## TiMo3S5Se3 (space group P3m1), P substituting for Se (site 3 of 3), 1 in 9
HSE06+D3(BJ) results
density of states within about 0.4 eV of the Fermi level: 0.122 states/eV per atom

## TaHf2C2N (11-20) surface (space group No. 156), 9.6 Å film
r2SCAN results
surface energy: 3.32 J/m²

## melilite-type Y2Be2SiO7 (100) surface, 10.9 Å film
HSE06 results
surface energy: 1.31 J/m²

## CaB2C2 (100) surface (space group No. 140), 5.3 Å film
HSE06 results
calculated smallest direct gap: 2.728 eV

## WMoV4Ti2Si4 (space group No. 8)
AM05 results
remark: doubtful: it includes the strain energy of another functional's geometry
energy of mixing from TiV2WSi2 and TiV2MoSi2 in the Amm2 structure: 0.152 meV/atom

## Ga2Rh3Ca (space group No. 191), neutral Ga monovacancy (VGa), 36-atom cell
PBEsol results
density of states within about 0.4 eV of the Fermi level: 0.650 states/eV per atom

## La2Pd6Sn (space group P-3), neutral Pd interstitial, 27-atom cell, from the pure elements
r2SCAN results
formation energy: 0.92 eV

## Pt2Ni3Al5 (space group P4/mmm), (110) surface, 8.3 Å film
optPBE-vdW results
work function: 4.92 eV

## ferroelectric lithium tantalate, substitutional Bi on the Li site (BiLi), 12.5% Bi
PBEsol results
remark: doubtful: the moment doesn't fit the electron count, so bands are partly filled on this k-mesh
net spin moment of the cell: 0.661 μB
largest spin moment on one atom: 0.058 μB

## Ga2InN2As (space group No. 156), neutral Ga monovacancy (VGa) (next to 1 N), 24-atom cell
optB88-vdW results
density of states within about 0.4 eV of the Fermi level: 0.192 states/eV per atom

## Pd2CeSi2, (100)-oriented film, about 8 Å thick, with Sr for the outermost Ce
PBEsol results
remark: doubtful
density of states within about 0.2 eV of the Fermi level: 1.030 states/eV per atom
spin polarisation near the Fermi level: 26.04 %

## AgLaOSe (space group No. 129), neutral He interstitial defect (He_i), 32-atom cell, from the pure elements
PET-OMat-S (machine-learned potential) results
formation energy: 0.81 eV

## Mo2Se3Te (space group No. 156)
rev-vdW-DF2 results
lattice constant a: 3.360 Å
lattice constant c: 13.27 Å

## SnZnCa (space group No. 62)
PBEsol results
lowest optical phonon at the zone centre (negative if imaginary): 65.81 cm⁻¹

## GaCo2Ge (110) surface (space group No. 225), 8.1 Å film
LDA results
density of states within about 0.2 eV of the Fermi level: 0.627 states/eV per atom
largest spin moment on one atom: 0.000 μB

## InAu4Sc2Mg, (11-20)-oriented film, about 12 Å thick ({110} on the underlying cubic axes), with Al for the outermost In
PBEsol results
density of states within about 0.2 eV of the Fermi level: 0.531 states/eV per atom

## ReMo3WS10 (space group No. 8), 2D sheet, 2 layers
r2SCAN+D3(BJ) results
cleavage energy: 0.48 J/m²

## 4H-NbSe2 (space group P-6m2)
MS-B86bl results
density of states within about 0.4 eV of the Fermi level: 0.720 states/eV per atom

## NiTa5ZrGe2 (space group No. 38)
r2SCAN results
density: 13.06 g/cm³
mean distance to the nearest neighbour: 2.622 Å
lattice constant a: 3.485 Å
lattice constant b: 12.30 Å
lattice constant c: 7.120 Å
mean distance from Zr to its 2 nearest neighbours: 2.512 Å

## AlGa2AsSe3 (space group No. 8)
HSE06 results
volume: 24.8 Å³ per atom

## Cu2Sb2Se5, neutral Se monovacancy (VSe) (next to 2 Cu) in a sheet, 36-atom cell
HISS results
density of states within about 0.4 eV of the Fermi level: 0.374 states/eV per atom

## AgGa2AsSe2 (space group I-4m2)
r2SCAN results
hole mass (harmonic mean over directions): 0.140 m_e

## L12 FeNi3
HISS results
density of states within about 0.4 eV of the Fermi level: 0.158 states/eV per atom
spin polarisation near the Fermi level: 28.86 %
largest spin moment on one atom: 3.621 μB
experimental value: ordered moment = 2.97 μB (for Fe, neutron diffraction)

## filled skutterudite Ru4CeP12, neutral Ru monovacancy (VRu), 34-atom cell, from the pure elements
PET-OMat-S+D3(BJ) (machine-learned potential) results
formation energy: 5.14 eV

## IrCr3Hf2 (space group No. 194), neutral Ir monovacancy (VIr), 36-atom cell, from the pure elements
PBEsol results
formation energy: 5.03 eV

## Cd3STe2 (11-20) surface (space group No. 156), 6.6 Å film
PET-OMAD-S (machine-learned potential) results
surface energy: 0.27 J/m²

## InPd2RhSc4 (space group No. 166), neutral Pd-on-In antisite (PdIn), 32-atom cell
r2SCAN results
density of states within about 0.4 eV of the Fermi level: 0.592 states/eV per atom

## CaLa2Pd (space group Pnma), (100) surface, 11.1 Å film
r2SCAN results
work function: 2.73 eV

## GaPt3Sc4 (space group No. 166), substitutional Si on the Ga site (SiGa), 1 in 4
PBEsol results
substitution energy: 0.05 eV

## WTaN (space group No. 129)
HSE06 results
calculated band gap: 0.00 eV

## InSbSe3, neutral Sb monovacancy (VSb) in a sheet, 35-atom cell
r2SCAN+D4 results
remark: doubtful
work function: 5.74 eV

## Ga2AuMgBa (space group No. 44)
r2SCAN+SOC results
formation energy: -0.57 eV per atom